CFN (Pmmn, No. 59), P = 1.5 GPa
functional: r2SCAN+D3(BJ)
atomic volume: 14.3 A^3/atom

Pb3SeTe2 (Cmmm, No. 65), P = 2 GPa
functional: GFN1-xTB (tight binding)
atomic volume: 24.1 A^3/atom

SiO2 (P6322, No. 182), -1% uniaxial deformation along [1-100]
functional: r2SCAN
atomic volume: 15.6 A^3/atom
expt.: unstrained SiO2 (P3221): volume = 12.56 Å³/atom (298 K, diffraction)

NbZr2Se2Te4 (P3m1, No. 156)
functional: rev-vdW-DF2
atomic volume: 26.9 A^3/atom

ordered Ba2.5Sr0.5LaIn4 (I4/mmm, No. 139)
functional: PBEsol
atomic volume: 34.1 A^3/atom

La-Co-Sn compound La6CoSn2 (P-62m, No. 189), -0.75% biaxial strain parallel to (0001)
functional: HSE06
atomic volume: 30.7 A^3/atom

Li (I4/mmm, No. 139)
functional: HSE06
atomic volume: 20.7 A^3/atom
expt.: Li (Im-3m): volume = 21.05 Å³/atom (20 K, diffraction)

ordered BiIn0.5Ga0.5CO (P3m1, No. 156)
functional: SevenNet-0+D3(BJ) (machine-learned potential)
atomic volume: 15.9 A^3/atom